{"compound": "ordered Zr0.5Ti2.5Te2", "space_group": "Cmmm", "method": "r2SCAN+D3(BJ)-ATM", "formation energy [eV/atom]": -0.7}
{"compound": "SnHgSeTe", "space_group": "Pmc21", "method": "SCAN+rVV10", "formation energy [eV/atom]": -0.2}
{"compound": "intermetallic NiPtAl2", "space_group": "I-4m2", "method": "PBEsol", "formation energy [eV/atom]": -0.8}
{"compound": "strontium peroxide", "space_group": "Immm", "method": "mBEEF", "formation energy [eV/atom]": -2.2, "lab value": "SrO2 (I4/mmm): formation enthalpy -633.6 kJ/mol (298 K, Kubaschewski thermochemical tables)"}
{"compound": "SbGa3Se4TeS", "space_group": "Cm", "method": "r2SCAN", "formation energy [eV/atom]": -0.5}
{"compound": "B2 PdCu", "method": "rSCAN", "formation energy [eV/atom]": -0.1, "lab value": "formation enthalpy -25.3 kJ/mol, or -0.131 eV/atom"}
{"compound": "ordered CrSe0.25S1.75", "space_group": "Cm", "method": "r2SCAN+rVV10", "formation energy [eV/atom]": -0.7}
{"compound": "ordered Ba0.25Sr0.75Te", "space_group": "Pm-3m", "method": "PBEsol", "formation energy [eV/atom]": -1.7}